formula & symmetry & case & method & remark & result & experiment \\
\hline
zinc-blende CuBr & - & at a pressure of 1 GPa & DFT-r2SCAN & - & volume 22.5 Å³/atom & CuBr (F-43m) at ambient pressure: volume 23.03 Å³/atom (diffraction) \\
bcc Na & - & at a pressure of 6 GPa & DFT-PBE & - & density of states within about 0.2 eV of the Fermi level 0.371 states/eV per atom; mean Fermi velocity 11.60 10⁵ m/s & - \\
Al & Fm-3m & +1.5% biaxial strain in the (001) plane & DFT-r2SCAN & doubtful: the k-mesh, or the interpolation on it, may be too coarse & energy relative to the unstrained cell 4.643 meV/atom; mean in-plane stress, positive in tension 2.911 GPa & - \\
Nb2MoCN2 & P-6m2 & - & DFT-PBEsol & doubtful & resistivity from phonons at 300 K (along c) 137.5 μΩ cm & - \\
tetragonal N4 Nb1 Ti3 & P4/mmm, #123 & in the unit cell of HfTi3N4 & DFT-PBE & - & density of states within about 0.2 eV of the Fermi level 0.428 states/eV per atom & - \\
rhombohedral Al1 Ga1 N2 & R3m, #160 & - & DFT-PBEsol & - & mean electron effective mass 0.22 m_e & - \\
scheelite-type BaWO4 & - & - & DFT-PBEsol & - & elastic constant C33 83.08 GPa; elastic constant C44 26.65 GPa; Poisson's ratio (Hill average) 0.325; longitudinal speed of sound in a polycrystal 3.860 km/s; transverse speed of sound in a polycrystal 1.968 km/s; elastic Debye temperature 258.1 K & - \\
CaMg2Bi2 & P-3m1 & - & PET-OMAD-S (machine-learned potential) & - & volume 29.4 Å³/atom & volume 29.76 Å³/atom (diffraction) \\
alpha-quartz SiO2 & P3121 & - & rigid-ion Morse (force field) & - & energy relative to the rutile structure -258.9 meV/atom & - \\
tetragonal Hf1 N2 Ti1 & P4/nmm, #129 & periodic 2/2 multilayer & DFT-PBEsol & - & density of states within about 0.4 eV of the Fermi level 0.374 states/eV per atom; shear modulus (Hill average) 173.3 GPa; Young's modulus (Hill average) 430.0 GPa; Poisson's ratio (Hill average) 0.240; longitudinal speed of sound in a polycrystal 7.096 km/s; transverse speed of sound in a polycrystal 4.149 km/s & - \\
K2MgCl4 & I4/mmm & - & PET-MAD-S 1.6 (machine-learned potential) & - & volume 27.2 Å³/atom & - \\
GaBPSb & P3m1 & +1% biaxial strain in the (0001) plane & PET-OMAD-S (machine-learned potential) & - & energy relative to the unstrained cell 2.493 meV/atom; mean in-plane stress, positive in tension 2.066 GPa & - \\
tetragonal Au1 Mg2 Rh1 & P4/mmm, #123 & - & DFT-r2SCAN & doubtful: the cell and its end members may not have kept one structure & energy of mixing from MgRh and MgAu in the Pm-3m structure -44.87 meV/atom & - \\
c-BN & - & - & DFT-PBEsol & - & bulk modulus 387 GPa & bulk modulus 381 GPa (zincblende, single crystal, Brillouin scattering) \\
PtS & P42/mmc & -3% biaxial strain in the (001) plane & DFT-HSE06 & - & calculated smallest direct gap 1.635 eV & unstrained PtS (P42/mmc): band gap 0.64 eV (thermal gap) \\
wurtzite ZnS & P63mc, #186 & -1% axial strain in the [0001] direction & vdW-DF & - & mean electron effective mass 0.17 m_e & unstrained ZnS (P63mc): electron mass 0.28 m_e (experimental value quoted from Madelung's 1992 compilation) \\